{"compound": "double perovskite strontium copper tellurate", "system": "under biaxial strain of +1.6% in the (001) plane", "method": "r²SCAN", "atomic volume [Å3/atom]": 12.7, "experiment": "unstrained Sr2CuTeO6 (I4/m): volume = 12.49 Å³/atom (diffraction)"}
{"compound": "Ag1 Fe2 Li1 O4", "space_group": "Imma", "method": "PBE+U", "maximum local spin moment [Bohr magnetons]": 4.260}
{"compound": "lonsdaleite (C)", "space_group": "P63/mmc", "method": "GW (G₀W₀@LDA)", "calculated energy band gap [eV]": 4.70, "experiment": "C (diamond, Fd-3m): band gap = 5.45 eV"}
{"compound": "Mo3 S8 W1", "space_group": "P-6m2", "system": "under biaxial strain of -1% in the (0001) plane", "method": "PET-OMat-S+D3(BJ) (machine-learned potential)", "atomic volume [Å3/atom]": 17.2}
{"compound": "Hf1 N2 V1", "space_group": "P-6m2", "method": "SevenNet-0 (machine-learned potential)", "GH [GPa]": 84.65, "VRH Young's modulus [GPa]": 228.6, "elastic stiffness c11 [GPa]": 358.7, "elastic stiffness c12 [GPa]": 179.2, "elastic stiffness c13 [GPa]": 179.2, "elastic stiffness c33 [GPa]": 530.5}
{"compound": "Co3 Pd1 Pt2", "space_group": "P4/mmm", "system": "-0.8% [110] uniaxial strain", "method": "EAM (force field)", "atomic volume [Å3/atom]": 12.9}
{"compound": "Fe3 Ni1 P4", "space_group": "Pm", "system": "+3% [100] uniaxial strain", "method": "PET-OMAD-S (machine-learned potential)", "atomic volume [Å3/atom]": 11.3}
{"compound": "Mo1 Se8 W3", "space_group": "Pmm2", "system": "under uniaxial strain of +3% in the [010] direction, other dimensions fixed", "method": "PBE+D3(BJ)", "avg. NN distance rNN [Å]": 2.536, "minimum distance from W to its nearest neighbors [Å]": 2.533, "d_max from W to its first coordination shell [Å]": 2.539}
{"compound": "Ge1 O6 Si2", "space_group": "C2", "system": "-4.5% (001) biaxial strain, out-of-plane dimension fixed", "method": "GGA-PBEsol", "avg. NN distance rNN [Å]": 1.636, "minimum distance from Si to its nearest neighbors [Å]": 1.620, "d_max from Si to its first coordination shell [Å]": 1.630}
{"compound": "LiNbO3-type magnesium metasilicate", "method": "rigid-ion Morse (force field)", "GH [GPa]": 93.33, "VRH Young's modulus [GPa]": 243.6, "elastic stiffness c11 [GPa]": 423.2, "elastic stiffness c12 [GPa]": 174.7, "elastic stiffness c13 [GPa]": 97.58, "elastic stiffness c33 [GPa]": 323.9, "experiment": "MgSiO3 (perovskite (GdFeO3 type), Pnma): shear modulus = 184.2 GPa (Hill average); MgSiO3 (phase not stated): Young's modulus = 90 GPa (ceramic)"}
{"compound": "wurtzite AlP", "space_group": "P63mc", "method": "GW (G₀W₀@PBE)", "calculated energy band gap [eV]": 2.76, "experiment": "AlP (F-43m): band gap = 2.5 eV"}
{"compound": "Co1 Mo1", "space_group": "R-3m", "method": "WC", "remark": "not the ground state", "mean density of states in a window of roughly ±0.2 eV centred on EF [states/eV per atom]": 1.189, "Fermi velocity averaged over the Fermi surface [10⁵ m/s]": 4.300, "spin polarization around the Fermi energy [%]": -2.71, "maximum local spin moment [Bohr magnetons]": 0.397}